DFT results

CsLiTa2O6 [Fm-3m], at 2.5 GPa
functional: PET-OMat-S (machine-learned potential)
remark: without LO-TO splitting
maximum zone-center phonon frequency (no LO-TO splitting): 867 cm⁻¹

SnSiO4 [Cmmm]
functional: r2SCAN+rVV10
electron effective mass: 0.30 m₀

Cu3In3Sb2 [Pmm2, orthorhombic]
functional: MACE-MPA-0 (machine-learned potential)
K0: 49 GPa

Te3V2 [P-31c, trigonal]
functional: PET-OMat-S (machine-learned potential)
enthalpy of formation: -0.3 eV atom⁻¹

hexagonal close-packed Ru
functional: LDA
V/N: 13 Å^3/atom
expt.: volume 13.55 Å³/atom (diffraction)

F3Mg3N [Pm-3m, cubic]
functional: PBE
enthalpy of formation: -2.5 eV atom⁻¹

GeO5W [Pm, monoclinic], at the lattice parameters of SnWO5
functional: PBEsol
nearest-neighbor distance averaged over all atoms: 1.839 Å
mean distance between the germanium site and the 5 closest atoms: 2.003 Å

AlBi2FeO6 [R3, rhombohedral], under biaxial strain of +3% in the (0001) plane
functional: r²SCAN
remark: not the ground state
maximum spin magnetic moment on a single atom: 4.096 μB
mean in-plane stress (negative in compression): 9.582 GPa

Ba3O9Ti2Zr [Amm2, orthorhombic], uniaxial ε_[100] = -3%, ε⊥ = 0
functional: PBE
electron effective mass: 0.76 m₀

FeLi2Ni3O8 [R-3m, rhombohedral], under biaxial strain of +2.25% in the (0001) plane
functional: optB88-vdW
magnetization M: 0.0 μ_B/atom

LaTaO4 [P-4m2]
functional: LDA
V/N: 12 Å^3/atom
expt.: LaTaO4 (Cmc21): volume 13.72 Å³/atom (diffraction)

Sr [Fm-3m, cubic]
functional: PBEsol
V/N: 52 Å^3/atom
expt.: volume 56.32 Å³/atom (diffraction)

Al3IrRu4Ti2 [P4mm, tetragonal]
functional: SevenNet-0 (machine-learned potential)
elastic tensor component C44: 68.39 GPa

Al2AsP [R3m, rhombohedral], under biaxial strain of -1% in the (0001) plane
functional: r2SCAN+D3(BJ)
strain energy: 2.616 meV per atom
mean in-plane stress (negative in compression): -1.963 GPa

Ga3Hf5 [P63/mcm, hexagonal], under biaxial strain of +1.2% in the (0001) plane
functional: r²SCAN
unit cell dimension a: 8.038 Å
lattice parameter c: 5.635 Å
density: 11.60 g/cm³
nearest-neighbor distance averaged over all atoms: 2.768 Å
minimum first-shell distance around Ga: 2.751 Å
maximum first-shell Ga–neighbour separation r_max: 3.315 Å
expt.: unstrained Ga3Hf5 (P63/mcm): a = 7.962, c = 5.677 Å (diffraction)

Au2NiO4 [I41/a, tetragonal], under biaxial strain of -1% in the (001) plane
functional: MACE-MPA-0 (machine-learned potential)
remark: doubtful: it relaxed to a cell whose proportions differ from the given one's by over 8%
strain energy: 1.973 meV per atom
mean in-plane stress (negative in compression): -2.636 GPa

C49 HfSi2
functional: PBE
remark: doubtful: it includes the strain energy of another functional's geometry
enthalpy of formation: -0.6 eV atom⁻¹

S3Sb4SeTe2, freestanding sheet, in-plane uniaxial ε = +2.4%, ⊥ shortest lattice translation
functional: r²SCAN
remark: doubtful
IP: 5.3 eV

O8SiSn3 [R-3, rhombohedral]
functional: PBE
Voigt–Reuss–Hill shear modulus: 107.7 GPa
E_Hill: 276.4 GPa
elastic tensor component C11: 384.7 GPa
elastic tensor component C12: 157.9 GPa
elastic tensor component C13: 103.4 GPa

Cu2O4Si [I41/amd, tetragonal], -1.5% [001] uniaxial strain
functional: MACE-MPA-0 (machine-learned potential)
remark: doubtful: it relaxed to a cell whose proportions differ from the given one's by over 8%
strain energy: 0.251 meV per atom
σ (uniaxial, tension positive): -0.476 GPa

FeInO3 [Cmcm, orthorhombic]
functional: PBE+U
maximum spin magnetic moment on a single atom: 4.240 μB

GaIn3Se2Te2 [P3m1, trigonal], under biaxial strain of +1.5% in the (0001) plane
functional: PBE+D3(BJ)
unit cell dimension a: 4.171 Å
lattice parameter c: 16.52 Å
density: 5.518 g/cm³
nearest-neighbor distance averaged over all atoms: 2.703 Å
minimum first-shell distance around Ga: 2.623 Å
maximum first-shell Ga–neighbour separation r_max: 2.711 Å

Mo2Ru [Fm-3m], on the lattice of Mo2Co
functional: PBE
density of states within about 0.2 eV of the Fermi energy: 0.976 states/eV per atom
average electron speed at the Fermi level: 4.909 10⁵ m/s

AuBr2Cu [R3m, rhombohedral], at 1.5 GPa
functional: PBE
unit cell dimension a: 4.002 Å
lattice parameter c: 21.96 Å
density: 6.874 g/cm³
nearest-neighbor distance averaged over all atoms: 2.437 Å
mean first-shell distance ⟨R⟩ for the Br site: 2.470 Å